Cd2Zn3Te5 (I-4m2, #119) was studied in WC, where its hole effective mass (harmonic mean over directions) equals 0.165 m_0.
Within r2SCAN meta-GGA, Fe2Rh5Si (Pbam) is found to have a volume of 13.3 Å3/atom.
Within HSE06 hybrid DFT, Zr3FeSe6 (R-3) is found to have a largest local magnetic moment (spin contribution) of 3.524 μ_B.
CrFe2Ru (I4/mmm, #139) was studied in MACE-MPA-0 (machine-learned potential), where its volume equals 11.9 Å3/atom.
Mn3Fe3PtNi (P4mm, #99) was studied in PET-OMat-S (machine-learned potential) (remark: without LO-TO splitting), where its top zone-centre optical mode equals 267 cm⁻¹.
Within HSE06 hybrid DFT, Zr3TiO8 (P-43m, #215) (+2.4% (001) biaxial strain, out-of-plane dimension fixed) is found to have a nearest-neighbor distance averaged over all atoms of 2.004 Å, a shortest Zr nearest-neighbour distance of 2.091 Å and a largest Zr–ligand distance in the first coordination shell of 2.424 Å.
Within GGA-PBEsol, cadmium pyroarsenate (P-1, #2) (in the Mg2As2O7 lattice) is found to have a conduction-band effective mass of 0.30 m_0.
Within r2SCAN meta-GGA, rhombohedral BiFeO3 (R3c) is found to have a magnetization M of 0.00 μ_B/atom. As measured, BiFeO3 (perovskite) has a saturation moment per atom of 0.01 μB (in a saturating field, 5 K, weak ferromagnetism of canted antiferromagnet, epitaxial film, SQUID magnetometry).
Within GGA-PBEsol, Fe3Pt4In (Pmmm) (remark: without LO-TO splitting) is found to have a top zone-centre optical mode of 233 cm⁻¹.
Lu2Ni2O7 (Fd-3m, #227) was studied in HISS, where its lowest q = 0 optical phonon frequency ν_opt (minus sign if imaginary) equals 59.85 cm⁻¹.
Mn5Ni6Al (Immm, #71) was studied in r2SCAN meta-GGA, where its formation energy per atom equals -0.36 eV atom⁻¹.
Within SCAN+rVV10, KSmS2 (R-3m, #166) is found to have a formation energy per atom of -2.06 eV atom⁻¹.
Within DFT-LDA, Cu2Ga2STe3 (P1, #1) (P1 ordering, 50% unlike pairs) is found to have a calculated E_g of 0.24 eV.
TlNiGaF6 (P312, #149) was studied in GGA-PBEsol, where its lowest q = 0 optical phonon frequency ν_opt (minus sign if imaginary) equals 53.24 cm⁻¹.
Ba2FeIr4Ge3 (P-4m2, #115) was studied in LAK (remark: doubtful: it includes the strain energy of another functional's geometry), where its formation energy per atom equals -0.49 eV atom⁻¹.
MoRu6Co3 (P3m1) (+1% biaxial strain in the (10-10) plane) was studied in PBEsol+DMFT, where its largest paramagnetic-state d-shell local moment at long times equals 0.818 μ_B, its maximum instantaneous local moment of a d shell equals 1.766 μ_B and its quasiparticle mass renormalization equals 1.793.
OsS2Br12 (C2/m, #12) was studied in HISS, where its calculated E_g equals 1.86 eV.
Within WC, SrCa2Te3 (P-3m1, #164) is found to have an optical absorption threshold at 10 per micron of 2.594 eV, a spectral reflectance at 589 nm of 26.22 %, a refractive index at a wavelength of 589 nm of 3.099, a k at 589 nm of 0.000, a refractive index at a wavelength of 193 nm of 1.345 and a k at 193 nm of 2.393.
LiAlO2 (I-42d) was studied in DFT-LDA, where its formation energy per atom equals -3.10 eV atom⁻¹. Measurements on LiAlO2 (P41212) find a formation enthalpy of -1190 kJ/mol, or -3.08 eV/atom (298 K, Kubaschewski's thermochemical tables).
Within CHGNet 0.3.0 (machine-learned potential), Sc2Ti6N (Fm-3m) (+1.5% uniaxial strain along [001]) is found to have an E(ε) − E(0) of 0.257 meV/atom and a uniaxial tensile stress (negative in compression) of 0.356 GPa.
Within PBE0, BaSr3Zr4O12 (P-42m, #111) ((001)-plane biaxial strain: -0.5%) is found to have a calculated direct gap E_g,dir of 5.911 eV.
Within r2SCAN meta-GGA, Mg2Al2MnS6 (C2/m, #12) is found to have a volume of 17.9 Å3/atom.
Within r2SCAN meta-GGA, Mg7Tl (P-6m2, #187) is found to have a volume of 22.5 Å3/atom.
Within PET-OMat-S (machine-learned potential), Ti8SiC3 (R-3m, #166) is found to have a c44 of 20.40 GPa, a Poisson's ratio (Voigt–Reuss–Hill average) of 0.308, a longitudinal acoustic velocity (polycrystalline average) of 5.957 km/s, an isotropic aggregate V_S of 3.139 km/s and a Θ_D (elastic) of 425.3 K.